First-principles data

Within GLLB-SC, cubic BaO₃Ti in Pm-3m (remark: doubtful) is found to have a hole effective mass (harmonic mean over directions) of 1.357 m₀. cubic AlMoTaTi in F-43m was studied in DFT-PBE, where its average volume per atom equals 16.5 Å³ per atom. When unstrained BaAg5 (D2d, P6/mmm) is measured, a = 5.71, c = 4.64 Å. Within DFT-PBEsol, BaAg5 in P6/mmm (+1.6% biaxial strain in the (0001) plane) is found to have an a of 5.824 Å, a lattice parameter c of 4.482 Å, a volumetric mass density of 8.535 g/cc, a mean distance to the closest neighbouring atom of 2.895 Å, a minimum distance from Ba to its nearest neighbors of 3.363 Å and a longest Ba bond length in the first coordination shell of 3.674 Å. Within DFT-r2SCAN, orthorhombic BiO₆Sr₂Ta in Pmm2 (remark: doubtful: it includes the strain energy of another functional's geometry) is found to have an enthalpy of formation of -2.64 eV/atom. As measured, Li2O (Fm-3m) at ambient pressure has a band gap of 8.0 eV. Li2O in Fm-3m (at 6 GPa) was studied in GW (G0W0 from PBEsol), where its calculated band gap equals 7.53 eV. tetragonal O₆PbSn₂Sr in P4mm was studied in DFT-r2SCAN (remark: doubtful: it includes the strain energy of another functional's geometry), where its enthalpy of formation equals -1.99 eV/atom. Measurements on Co (Fm-3m) find a C12 of 160 GPa (298 K), a C44 of 92 GPa (298 K) and a Poisson's ratio of 0.337 (β (fcc), 298 K). Measurements on Co (P63/mmc) find a longitudinal speed of sound of 5.88 km/s (293 K). Measurements on Co (cubic close-packed (fcc), nanocrystalline, Fm-3m) find an ordered moment of 1.8 μB (film, 21.6 nm, for Co, 300 K, SQUID magnetometry). Measurements on Co (fcc + hcp) find a transverse speed of sound of 2.98 km/s (polycrystal, cast, mixed 33% fcc and 67% hcp). Within DFT-r2SCAN, fcc Co is found to have a second-order elastic constant C12 of 175.0 GPa, a second-order elastic constant C44 of 164.8 GPa, a highest spin moment of any atom of 1.974 Bohr magnetons, a VRH Poisson's ratio of 0.285, a longitudinal sound velocity vl (polycrystalline) of 6.291 km/s and a polycrystalline shear wave velocity of 3.452 km/s. Within PET-OMat-S (machine-learned potential), monoclinic Mo₂NiPt₄Si₅ in Pm is found to have an average volume per atom of 14.9 Å³ per atom.